DFT results

Crystal  Space group  System  Functional  Remark  Result  experiment
PuNTe  P4/nmm  -  HSEsol  -  largest spin moment on one atom 3.803 μB  -
Sb6MoO12  R-3  -  PET-OMAD-S (machine-learned potential)  -  volume 15.3 Å³/atom  -
Sc3TiO  Pm-3m  cell parameters taken from Sc3SnO  MGGAC  -  net moment 0.68 μB/atom  -
CrTi2NbN4  Cm  up-up-down spin configuration  OFR2  -  net moment 0.10 μB/atom  -
Cu2CoSn  F-43m  cell parameters taken from Au2CoSn  BEEF-vdW  -  density of states within about 0.2 eV of the Fermi level 0.764 states/eV per atom; mean Fermi velocity 3.481 10⁵ m/s; spin polarisation near the Fermi level -55.58 %; largest spin moment on one atom 1.568 μB  -
TlCu3Se2  C2/m  +1.5% biaxial strain parallel to (001)  r2SCAN50  -  calculated smallest direct gap 3.526 eV; energy relative to the unstrained cell 1.438 meV/atom; mean in-plane stress, positive in tension 0.666 GPa  -
HfWS2Se2  Cm  -  HSE12s  -  calculated band gap 0.00 eV  -
ZrNb2WC4  C2/m  -  LDA  doubtful: it includes the strain energy of another functional's geometry  energy of formation -0.54 eV/atom  -
Pd3Pt  P6_3/mmc  -  PET-OMat-S (machine-learned potential)  -  volume 15.4 Å³/atom  -
SnPbSeTe  P4/nmm  -0.75% biaxial strain parallel to (001)  rev-vdW-DF2  -  volume 30.3 Å³/atom  -
V2Nb2CN  P3m1  -  MACE-MPA-0 (machine-learned potential)  -  elastic constant C44 68.69 GPa; Poisson's ratio (Hill average) 0.343; longitudinal speed of sound in a polycrystal 7.216 km/s; transverse speed of sound in a polycrystal 3.530 km/s; elastic Debye temperature 511.1 K  -
Rh4AuMg3  Cmmm  -  BEEF-vdW  -  density of states within about 0.4 eV of the Fermi level 0.891 states/eV per atom  -
ordered Zr0.5Ti0.5Pd  P4/mmm  -1.5% biaxial strain parallel to (001)  LDA  -  density of states within about 0.2 eV of the Fermi level 0.979 states/eV per atom; mean Fermi velocity 3.556 10⁵ m/s  -
PNO2F6  C2/m  under an applied pressure of 2 GPa  GW (G0W0 from r2SCAN)  -  calculated band gap 9.70 eV  -
Ba3As2N  P-62m  -  SCAN  doubtful: it includes the strain energy of another functional's geometry  energy of formation -0.91 eV/atom  -
Nb3TeBr7  P3m1  -  LDA  -  hole mass (harmonic mean over directions) 4.629 m_e  -
Cu2NiMoO6  R3  -  EV93  -  net moment 0.39 μB/atom  -
Bi2Se2Te  R3m  -  HSE06+D3  -  volume 30.7 Å³/atom  Bi2Se2Te (R-3m): volume 29.43 Å³/atom (diffraction)
TaPt4Al5  P4/mmm  -  PET-OMat-S (machine-learned potential)  -  energy of formation -0.80 eV/atom  -
Rh3P2  P-4m2  -  vdW-DF-cx  doubtful: it includes the strain energy of another functional's geometry  energy of formation -0.66 eV/atom  -
C8H18N2O4  C2/m  under an applied pressure of 6 GPa  AK13  -  calculated smallest direct gap 5.363 eV  -
MgGaSbS  R3m  -  PET-OMat-S (machine-learned potential)  -  bulk modulus 46 GPa  -
NiTa2Cl12  P-1  uniaxially strained by -2.4% along [100]  rVV10  -  largest spin moment on one atom 1.470 μB; energy relative to the unstrained cell 1.805 meV/atom; uniaxial stress, positive in tension -1.048 GPa  -
Be2SnPbAs4  I-4  under an applied pressure of 3 GPa  HSE12s  -  calculated band gap 0.52 eV  -